Q: What does DFT-LDA give for Ag2Ga2S3Te [C2] (+3% biaxial strain in the (001) plane)?
A: The calculated smallest direct gap is 0.416 eV.

Q: What does DFT-LDA give for As2 Ba1 Ge1 O8 [C2/m] (-2% biaxial strain in the (001) plane)?
A: The calculated smallest direct gap is 3.214 eV.

Task: estimate the HSEsol result for BSb [P63mc].
Answer: calculated smallest direct gap 1.950 eV

Task: estimate the HSE result for Al5 In1 N6 [P31m] (on the lattice of GaAl5N6).
Answer: calculated smallest direct gap 4.784 eV

In experiments on unstrained Ga1 In1 O3 (β-Ga2O3 type, C2/m), the band gap is 3.3 eV (approximate).
Q: What does HSE give for Ga1 In1 O3 [R3c] (+1.5% biaxial strain in the (0001) plane)?
A: The calculated smallest direct gap is 3.319 eV.

Task: estimate the DD-r2SCANH result for KAgMgSeS [P-1].
Answer: calculated smallest direct gap 3.865 eV

Q: What does TASK give for GaSc2AlN4 [Pmmm]?
A: The calculated smallest direct gap is 1.679 eV.

When unstrained CaF2 (Fm-3m) is measured, the smallest direct gap is 12.1 eV (far-UV reflectance).
Task: estimate the HSE12s result for fluorite calcium fluoride (-0.75% uniaxial strain along [111]).
Answer: calculated smallest direct gap 10.22 eV

Q: What does HSE12 give for Hg1 Se3 Te1 Zn3 [R3m]?
A: The calculated smallest direct gap is 1.358 eV.

Task: estimate the HISS result for Br1 H2 La1 [R3̄m].
Answer: calculated smallest direct gap 3.982 eV

Q: What does GGA-PBEsol give for Mg1 N2 W1 [P6₃mc] (remark: doubtful: the gap is so narrow that the bands may be crossed or inverted)?
A: The calculated smallest direct gap is 1.271 eV.

Experiment gives Cu2 Ga1 In1 Te4 (alloy, I-42d) a band gap of 1.27 eV (film, optical absorption).
Q: What does HISS give for Cu2 Ga1 In1 Te4 [I4̄]?
A: The calculated smallest direct gap is 1.517 eV.

Task: estimate the HSE result for Ca1 F6 K2 Zn1 [Fm3̄m].
Answer: calculated smallest direct gap 8.082 eV, arithmetic mean of the Voigt and Reuss shear moduli 27.64 GPa, polycrystalline Young's modulus (Hill) 72.29 GPa, elastic stiffness constant C11 116.4 GPa, elastic stiffness constant C12 35.86 GPa and elastic stiffness constant C44 21.40 GPa

When unstrained ZnO (zinc blende, F-43m) is measured, the band gap is 3.27 eV.
Task: estimate the r2SCAN0 result for ZnO [F-43m] (-0.8% biaxial strain in the (110) plane).
Answer: calculated smallest direct gap 3.381 eV

Q: What does DFT-LDA give for Ga2 N5 Y3 [R3m]?
A: The calculated smallest direct gap is 1.224 eV.

Q: What does r2SCANh give for KYS2 [R3m]?
A: The calculated smallest direct gap is 4.191 eV.

Task: estimate the GGA-PBEsol result for Ga2Sb2TeS3Se2 [P1].
Answer: calculated smallest direct gap 1.427 eV

Q: What does MN15 give for Zr2PtS6 [P-3m1] (+3% uniaxial strain along [1-100])?
A: The calculated smallest direct gap is 3.526 eV.

Experiment gives unstrained CdSe (sphalerite, F-43m) a band gap of 1.7 eV (300 K, direct).
Task: estimate the HSE result for sphalerite-type cadmium selenide (-1.5% uniaxial strain along [110]).
Answer: calculated smallest direct gap 1.433 eV, strain energy per atom 0.936 meV atom⁻¹ and uniaxial stress (+ tensile, − compressive) -0.713 GPa

Task: estimate the HISS+SOC result for Bi1 Cs1 F6 Tl2 [R3].
Answer: calculated smallest direct gap 5.684 eV and hole effective mass mh* harmonically averaged over directions 2.696 m_e

Task: estimate the MS-PBEl result for Cs2NaGaH6 [Fm-3m] (on the lattice of Cs2NaInH6).
Answer: calculated smallest direct gap 1.713 eV

Task: estimate the r2SCAN+D3(BJ) result for Sc3Y2GaN6 [P-6m2].
Answer: calculated smallest direct gap 1.619 eV

Q: What does SCAN0 give for Mg1 Pb1 S4 Sn1 Zn1 [P2/m]?
A: The calculated smallest direct gap is 1.552 eV.

Task: estimate the TASK result for Ag1 Mg1 Rb1 Te2 [I4̄m2] (on the lattice of CsMgAgTe2).
Answer: calculated smallest direct gap 3.166 eV